Computed values

Calculations on K$_{2}$SrP$_{4}$O$_{12}$ (space group I$\bar{4}$) with DD-r2SCANH with spin-orbit coupling yield a calculated band gap of 10.38 eV.

Calculations on EuScIr$_{4}$ (space group F$\bar{4}$3m) with r2SCAN meta-GGA yield an average volume per atom of 17.5 Å3/atom.

Calculations on Mn$_{2}$UO$_{6}$ (space group P4$_{2}$/mnm) with r2SCAN+U yield an average volume per atom of 12.3 Å3/atom.

With r2SCAN meta-GGA, we obtain for Lu2AgF7 (space group Cmc21) a ΔE$_{f}$ of -3.70 eV per atom.

When LiBr (Fm-3m) is measured, the band gap is 7.9 eV. Calculations on rock-salt LiBr (space group Fm-3m) with HSE06 hybrid DFT yield a calculated band gap of 6.21 eV.

Calculations on Ba2MgAs2O6 (space group R-3m) with r2SCAN+rVV10 yield a net spin moment of 0.00 Bohr magnetons per atom.

With r2SCAN meta-GGA, we obtain for Mn$_{2}$AlReO$_{6}$ (space group P2$_{1}$/c) a calculated band gap of 0.13 eV.

With HSE06 hybrid DFT, we obtain for Pd2I5Br (space group Cc) a calculated band gap of 0.50 eV.

Calculations on Li$_{5}$IO$_{6}$ (space group C2/m) with r2SCAN meta-GGA yield a net spin moment of 0.00 Bohr magnetons per atom.

With DFT (PBEsol), we obtain for CsLiAu$_{2}$S$_{2}$ (space group Cccm) a net spin moment of 0.00 Bohr magnetons per atom.

Calculations on ThOsCl (space group P4/nmm) with r2SCAN+rVV10 yield a net spin moment of 0.00 Bohr magnetons per atom.

Calculations on Mg$_{2}$RhH$_{5}$ (space group I4mm) with r2SCAN+rVV10 yield a ΔE$_{f}$ of -0.38 eV per atom.

With PBEsol against the same mixture, we obtain for KOH·2H$_{2}$O (space group P4mm) (compare: mixture) a formation energy with respect to competing phases (PBEsol) of 8 meV per atom.

Calculations on MoCr$_{3}$Si$_{8}$ (space group P4/mmm) with r2SCAN meta-GGA yield a bulk modulus of 213 GPa.

Calculations on wurtzite-derived BeCN$_{2}$ with r2SCAN meta-GGA yield a density of 3.32 g/cm³, an energy above the convex hull of competing phases of 66 meV per atom and an E$_{coh}$ per atom of 5.72 eV per atom.

Measurements on KVO3 (Pbcm) find a band gap of 3.1 eV (powder, 295 K, diffuse reflectance). Calculations on potassium metavanadate (space group Pnma) with r2SCAN meta-GGA yield a calculated band gap of 3.37 eV.

Calculations on Ti$_{4}$NbAl$_{3}$ (space group I4/mmm) (NM calculation) with r2SCAN meta-GGA yield a bulk modulus of 128 GPa.

Calculations on RbLuCdF$_{6}$ (space group P$\bar{3}$) with r2SCAN meta-GGA yield a ΔE$_{f}$ of -3.35 eV per atom.

Measurements on CoAs3 (Im-3) find a band gap of 0.18 eV (skutterudite, polycrystal, hot-pressed, thermal gap from resistivity). Calculations on skutterudite cobalt triarsenide with HSE06 hybrid DFT yield a calculated E$_{g}$^dir of 0.69 eV.

With DFT (PBE), we obtain for Mg4Mo3O13 (space group P-43m) (no spin) a density of 1.61 g/cm³ and an E$_{coh}$ per atom of 5.54 eV per atom.

With r2SCAN meta-GGA, we obtain for Mg$_{2}$GeSiO$_{6}$ (space group R3) an average volume per atom of 9.2 Å3/atom.

With HSE06 hybrid DFT, we obtain for Na2AgLuCl6 (space group P21/c) a calculated E$_{g}$^dir of 5.29 eV.

In the lab, Li2CdSiS4 (Pmn21) shows a density of 2.88 g/cm³ (orthorhombic, X-ray density). Calculations on wurtz-stannite Li$_{2}$CdSiS$_{4}$ with r2SCAN+rVV10 yield a density of 2.88 g/cm³, an energy above the convex hull of competing phases of -34 meV per atom and an E$_{coh}$ per atom of 3.85 eV per atom.

With HSE06 hybrid DFT, we obtain for KCrSe (space group Cmcm) a calculated band gap of 2.35 eV.